First-principles data

La2Zn2AsSbO2 (P4mm); MACE-MPA-0 (machine-learned potential); softest optical mode frequency at q = 0 (negative if unstable) 50.15 1/cm
ZrZn5 (Cmmm); DFT-PBEsol; softest optical mode frequency at q = 0 (negative if unstable) 88.28 1/cm
Ti6Al2O (P-3m1), using the Ti6In2O cell parameters; DFT-PBEsol; softest optical mode frequency at q = 0 (negative if unstable) 77.38 1/cm
ordered Cd0.5Hg0.5S (R3m); Stillinger-Weber (force field); softest optical mode frequency at q = 0 (negative if unstable) 44.83 1/cm
V2Zn5Pt (C222); DFT-PBEsol; softest optical mode frequency at q = 0 (negative if unstable) 48.99 1/cm
BeCdSe2 (Cm), external pressure of 1.5 GPa; DFT (r2SCAN); softest optical mode frequency at q = 0 (negative if unstable) 37.62 1/cm; average ε∞ 6.164; mean long-wavelength refractive index 2.483
gamma-tellurium dioxide, shear strain of +4.5% between the [010] and [001] directions; DFT (r2SCAN); softest optical mode frequency at q = 0 (negative if unstable) 53.64 1/cm; average ε∞ 4.567; mean long-wavelength refractive index 2.137; vs expt.: unstrained TeO2 (P41212): refractive index 2.35; unstrained TeO2 (alpha, tetragonal paratellurite, P41212): electronic permittivity 5.38 (single crystal, along c, 300 K, FT-IR reflectance)
magnesium boron nitride (P4/mmm); DFT-PBEsol; softest optical mode frequency at q = 0 (negative if unstable) 144.8 1/cm; lattice thermal conductivity (κxx + κyy + κzz)/3 at room temperature 15.45 W/(m K); lattice thermal conductivity perpendicular to the c axis at room temperature 18.10 W/(m K); lattice thermal conductivity κL along c at room temperature 10.15 W/(m K); average lattice thermal conductivity of the isotopically pure crystal at room temperature 15.91 W/(m K)